First-principles data

We ran PET-OMat-S (machine-learned potential) on Bi replacing Ge (BiGe) in tantalum digermanide in No. 153 (1 out of 18) and found that its substitution energy is 2.10 eV. When Ti₃Ga (100) in No. 59 (t_film = 6.9 Å) is calculated with PBEsol, the N(E) within ~0.2 eV of EF is 1.400 states/eV per atom. When Pb replacing In (PbIn) in AgIn₂SbTe₂ in No. 8 (1 out of 12) is calculated with MS-B86bl (remark: doubtful: it includes the strain energy of another functional's geometry), the substitution energy is 0.67 eV. When Nb replacing Hf (Nb_{Hf}) in ordered Hf₀.₅Zr₀.₅V₂ in No. 216 (1 out of 4) is calculated with r2SCAN, the N(E) within ~0.4 eV of EF is 1.708 states/eV per atom. When Ba replacing La (BaLa) (20-fold site) in LaCo₄B in No. 191 (1 out of 6) is calculated with r2SCAN, the a-axis length is 5.180 angstrom, the cell length c is 6.751 angstrom, the average nearest-neighbor distance at the 20-coordinate dopant site is 3.211 angstrom and the atomic volume change ΔΩ/Ω0 is 1.391 %. We ran r2SCAN on a (001)-oriented slab of TiTaSn (approx. thickness 7 Å, Sb instead of the outermost Sn) and found that its calculated bandgap is 0.00 eV. When Zr₅MoRh₄ (110) in No. 123 (t_film = 9.3 Å) is calculated with LDA, the calculated bandgap is 0.00 eV. When Sn replacing Ga (SnGa) (next to 6 Mg and 3 Sc) in MgScGa in No. 157 (1 out of 9) is calculated with HSE06, the N(E) within ~0.4 eV of EF is 0.391 states/eV per atom. We ran HSE06 on Li₂CdSiTe₂Se₂ in No. 5 and found that its average nearest-neighbor distance around Se (CN = 4) is 2.515 angstrom and its average nearest-neighbor distance around Te (CN = 4) is 2.708 angstrom. We ran r2SCAN on AgGaOS (110) in No. 14 (t_film = 9.2 Å) and found that its electron affinity is 4.12 eV. We ran PBEsol+D3 on Ga2TeSe in Pnma (remark: doubtful: the cells may be in different spin or electronic states, so their differences needn't come from the stated change) and found that its CBM effective mass is 0.37 m_0. When a free-standing 2D crystal of titanium trisulphide in No. 63 (2-layer) is calculated with rVV10, the calculated bandgap is 0.29 eV. In the lab, bulk TiS3 (P21/m) shows a band gap of 1.0 eV.